DFT results

formula	symmetry	case	functional	remark	result	measured
Pt2GeP2S	Pc, no. 7	temperature: 300	HSE06	-	lattice thermal conductivity along the most conductive direction at 300 K from the Boltzmann transport equation with HSE06 46.54 W/m·K; average lattice thermal conductivity without isotope scattering at 300 K from the Boltzmann transport equation using HSE06 46.16 W/m·K; four-phonon scattering rate normalized to the total rate for heat-carrying phonons at 300 K (BTE at the HSE06 level) 2.7 %; MFP below which phonons contribute 50% of κ_lat at 300 K (HSE06, BTE) 262.4 nm; κL along a at 300 K (HSE06, BTE) 43.14 W/m·K; lattice contribution to the thermal conductivity along b at 300 K (Boltzmann transport, HSE06 hybrid functional) 43.20 W/m·K	-
Co4CsAs4	Cmmm, no. 65	-	r²SCAN	-	compression modulus 33 GPa	-
CuLuO3	Pnma, no. 62	-	r2SCAN+U+rVV10	-	calculated Kane energy at the minimum direct band gap 0.44 eV; calculated energy of the absorption threshold above the fundamental gap 0.05 eV	-
InI3	P21/c, no. 14	-	r²SCAN	-	magnetic moment per atom 0.00 μB per atom	-
BeSiS3	C2221, no. 20	bands: hse06, direction: fastest, kelvin: 300, field: 20, length: 50, height: 0.4	ensemble Monte Carlo (on r2SCAN's valleys corrected by HSE06, with an input set by hand)	with an input chosen by hand	maximum electron drift velocity 1.75 10⁷ cm/s; field strength at which the electron drift velocity rises to 90% of its maximum 110 kV/cm; drop in electron drift velocity from its peak to its value at twice the peak field 17 %; electron drift velocity at 20 kV/cm 0.63 10⁷ cm/s; average electron energy at 20 kV/cm 0.044 eV; mean electron velocity over the first 50 nm of travel (E = 20 kV/cm) 0.53 10⁷ cm/s	-
Mg6As3P	P-3m1	temperature: 900, bands: hse06, carriers: electrons, doping: 19	AMSET without the carriers' screening of phonons (r2SCAN's bands fitted to HSE06's, with spin-orbit coupling)	-	electron mobility at 900 K (AMSET) 22 cm²/Vs; AMSET electron mobility along the second-best axis at 900 K 21 cm²/Vs; fraction of electron scattering due to polar phonons in the pure crystal at 900 K 94 %; 1/τ_POP (electrons, pure crystal, 900 K) 230.7 per ps; AMSET-calculated mobility at 900 K for an electron concentration of 10¹⁹ cm⁻³ 21 cm²/Vs; electrical conductivity at an electron concentration of 10¹⁹ cm⁻³ and 900 K (AMSET) 34 S/cm	-
Nb2MgCu4Te8	C222, no. 21	temperature: 600, bands: hse06, carriers: holes, doping: 19	AMSET without the carriers' screening of phonons (r2SCAN's bands fitted to HSE06's, with spin-orbit coupling)	-	AMSET-predicted Seebeck coefficient α at nh = 10¹⁹ cm⁻³ and T = 600 K 403 uV/K; AMSET-calculated p-type power factor maximized over carrier concentration at 600 K 15.0 μW/(cm K²); maximum p-type power factor along the best axis at 600 K from AMSET 21.9 μW/(cm K²); AMSET peak σS² along the most favorable axis divided by σS² along the least favorable axis at equal p-type doping and 600 K 5.0; peak p-type ZT at 600 K with an assumed lattice thermal conductivity 0.66	-
Ti4Be2MgN6	R3m, no. 160	-	r²SCAN	-	calculated density 4.60 g/cc; energy relative to the most stable decomposition products 45 meV/atom; cohesive energy 5.98 eV per atom; Fermi-level density of states 0.26 per eV per atom	-
(110)-oriented Zn3Si2O7 surface	C2221, no. 20	-	r²SCAN	-	surface energy 0.91 J/m2	-
VCuLi2S4	I-42m, no. 121	-	r²SCAN	-	κL along the highest-κ direction at 300 K (r2SCAN, BTE) 5.60 W/m·K	-
GaKSe2	C2/c, no. 15	gap: HSE06, wavelength: 193, period: 100, width: 30, height: 150	Meep, on r2SCAN with the gap of HSE06	-	polarization extinction ratio (PER) of the wire grid at 193 nm 35.4 dB; 193 nm transmittance as a wire-grid polarizer 24 %	-
cotunnite-type ZrO2	Pnma	-	HSE06	-	calculated smallest direct band-gap energy Eg,dir 4.44 eV	ZrO2 (monoclinic, P21/c): smallest direct gap = 5.3 eV (electron energy loss spectroscopy)
Ti4MgN4	I4/mmm, no. 139	spin-orbit: if heavy	r²SCAN	-	minimum over directions of the phonon-limited resistivity ρ at 300 K (r2SCAN, with SOC correction if any) 19.68 μΩ·cm; resistivity along the most resistive direction divided by that along the least resistive (r²SCAN, any spin-orbit correction included) 6.12; ρph(77 K) from Ziman's formula (r2SCAN, with any SOC correction) 1.97 μΩ·cm; phonon-limited TCR at 300 K (r2SCAN, including any SOC correction) 0.439 % per K; electron Drude lifetime τD at T = 300 K from r2SCAN, with spin–orbit correction if any 5.6 fs; r2SCAN plasma energy including any spin-orbit correction 5.64 eV	-
Y3LaO6	Ia-3, no. 206	temperature: 300	Boltzmann equation in PET-MAD, on a structure that the potential relaxed and DFT didn't	-	isotropic average of the lattice thermal conductivity κl at 300 K from MLP-based BTE calculations 6.82 W/m·K; MLIP-BTE lattice thermal conductivity κL in the best-conducting direction at 300 K 6.82 W/m·K; lowest directional lattice thermal conductivity at 300 K from the Boltzmann transport equation with a machine-learning interatomic potential 6.82 W/m·K; anisotropy factor κ_lat(max)/κ_lat(min) at T = 300 K from the BTE with MLIP force constants 1.00; average lattice thermal conductivity without isotope scattering at 300 K from the Boltzmann transport equation with a machine-learned interatomic potential 6.83 W/m·K; mode-averaged relative phonon linewidth ⟨Γ/ω⟩ (MLFF + BTE, 300 K) 1.78 %	-
GaFeMn2	Imm2, no. 44	-	r²SCAN	-	heat of formation -0.12 eV per atom	-
Sn3NaCs2Sb3	P3m1, no. 156	-	r2SCAN+rVV10	-	compression modulus 26 GPa	-
Cu2KTe2	I4/mmm, no. 139	-	r²SCAN	-	atomic volume 25.8 A^3/atom	-
Ge4Te3S	R-3m, no. 166	temperature: 600, bands: hse06, carriers: holes, doping: 19	r2SCAN's bands fitted to HSE06's (with spin-orbit coupling)	-	HSE06+SOC band gap of the bands used 0.37 eV	-
In8Tl3AuCs8	R-3c, no. 167	temperature: 300	r²SCAN	-	κL along the highest-κ direction at 300 K (r2SCAN, BTE) 0.18 W/m·K; isotope-pure κph at T = 300 K, averaged over directions (BTE, r2SCAN) 0.18 W/m·K; Γ_4ph/Γ_total of heat-carrying phonons at 300 K (r2SCAN, BTE) 15.3 %; thermal-conductivity-weighted median phonon mean free path at 300 K from r2SCAN BTE calculations 14.5 nm; a-axis lattice thermal conductivity at 300 K (r2SCAN, phonon BTE) 0.18 W/m·K; κL along b at 300 K (r2SCAN, phonon BTE) 0.18 W/m·K	-
MgHgCd2Se4	I-42m	-	AMSET without the carriers' screening of phonons (r2SCAN's bands fitted to HSE06's, with spin-orbit coupling)	-	Fröhlich scattering fraction for holes in the impurity-free crystal at 600 K 96 %; AMSET peak σS² along the most favorable axis divided by σS² along the least favorable axis at equal p-type doping and 600 K 1.1; maximum p-type power factor along the best axis at 600 K from AMSET 8.4 μW/(cm K²); AMSET electrical conductivity at 600 K for a hole concentration of 10¹⁹ cm⁻³ 11 S/cm; hole mobility at p = 10¹⁹ cm⁻³ and 600 K (AMSET) 7 cm²/Vs	-
V2FeK2O7	P-421m, no. 113	-	r2SCAN+U	-	magnetic moment per atom 0.00 μB per atom	-
Cs2HgPdF6	Fm-3m	(210) surface	r²SCAN	-	VBM depth below vacuum 5.02 eV	-
PbRbF3	R3c, no. 161	-	r²SCAN	-	magnetic moment per atom 0.00 μB per atom	-
Au4AgI5	C2, no. 5	-	r²SCAN	-	compression modulus 9 GPa	-